Nd2V2O4(SeO3)4·H2O (C2/c): theory against experiment

Volume. Experiment gives 13.22 Å³/atom (293 K, diffraction). Calculations give 13.34 Å³/atom with r²SCAN.